Simulation summary

Au4InGaAl2S8 [Amm2] by DFT (PBEsol) -> average volume per atom 21 Å³/atom
GaWI6 [F-43m, No. 216] by r²SCAN+SOC -> average volume per atom 43 Å³/atom
CdHg3Zn3Te7 [R3m], +1.2% biaxial strain in the (0001) plane by r2SCAN meta-GGA -> average volume per atom 33 Å³/atom
Pd2BaSb2 [I4/mmm, No. 139] by DFT (PBEsol) -> average volume per atom 24 Å³/atom
Ga3BPAs2Sb [P1, No. 1] by HSE06 hybrid DFT -> average volume per atom 21 Å³/atom
Ba3SrO4 [Amm2] by r2SCAN meta-GGA -> average volume per atom 26 Å³/atom
MnCu2SiS3Se [Cm, No. 8] by r2SCAN meta-GGA -> average volume per atom 19 Å³/atom
NbTa4CrB6 [P2/m, No. 10] by HSE06 hybrid DFT -> average volume per atom 11 Å³/atom
SnMg4SiO8 [P3m1, No. 156], -2% strain applied along the [1-100] axis by r2SCAN meta-GGA -> average volume per atom 11 Å³/atom
Sc2SnTe4 [R-3m, No. 166] by vdW-DF-cx -> average volume per atom 32 Å³/atom
CuTiB [R3m, No. 160] by DFT (PBEsol) -> average volume per atom 11 Å³/atom
CH3N3O2S [P-1, No. 2], P = 1.5 GPa by HSE06+D3(BJ) -> average volume per atom 10 Å³/atom; vs lab value: CH3N3O2S (P-1) at ambient pressure: volume 11.45 Å³/atom (120 K, diffraction)
Ni4SiGe [Pmn2_1, No. 31] by r²SCAN+rVV10 -> average volume per atom 11 Å³/atom
Mo2VZrN4 [P2/m, No. 10], P2/m chemical order, 44% hetero-pairs by DFT (PBEsol) -> average volume per atom 10 Å³/atom
ZnMg3Ba4 [P4/mmm, No. 123], (001) in-plane biaxial strain of +1.2% by PET-MAD-S 1.6 (machine-learned potential) -> average volume per atom 40 Å³/atom
Ga5AlCu2Gd2 [Amm2, No. 38] by DFT (PBEsol) -> average volume per atom 18 Å³/atom